DFT results

Q: What does PET-OMat-S (machine-learned potential) give for BSbGaAl2As5 (R3m)?
A: The average volume per atom is 23.4 Å³/atom.

Q: What does AM05 give for Y3InN4 (#166)?
A: The average volume per atom is 13.8 Å³/atom.

Task: estimate the EAM (force field) result for FeCoPt (Imm2) (remark: without LO-TO splitting).
Answer: highest optical phonon frequency at Γ 255 cm⁻¹

Task: estimate the PBEsol result for tetragonal caesium superoxide (#139) (-1.2% biaxial strain in the (001) plane).
Answer: DOS within ~0.2 eV of E_F 2.094 states/eV per atom, average Fermi velocity 0.997 10⁵ m/s, ΔE vs. the undeformed cell 1.714 meV/atom and ⟨σ_∥⟩ (tension positive) -0.749 GPa

Task: estimate the PET-OMAD-S (machine-learned potential) result for TaNbN2 (#174) (-1.5% uniaxial strain along [0001]).
Answer: ΔE vs. the undeformed cell 4.362 meV/atom and axial stress under uniaxial loading (tensile positive) -8.207 GPa

Q: What does HSE06@PBE give for germanium(II) selenide (GeSe) (#63)?
A: The calculated energy band gap is 0.80 eV.
In the lab, GeSe (Pnma) shows a band gap of 1.2 eV (optical).

Q: What does PBEsol give for a sheet of WS2 (+2% biaxial strain in its plane)?
A: The ΔE vs. the undeformed cell is 12.27 meV/atom and the mean normal membrane stress (tension positive) is 3.450 N/m.

Task: estimate the rev-vdW-DF2 result for GeScSbTe4 (#160) (+0.8% biaxial strain in the (0001) plane).
Answer: lattice constant a 4.220 Å, c 41.14 Å, crystal density 5.887 g/cc, mean nearest-neighbour (NN) spacing 2.921 Å, distance from tellurium to the closest atom in its first coordination shell 2.845 Å and longest Te bond length in the first coordination shell 3.303 Å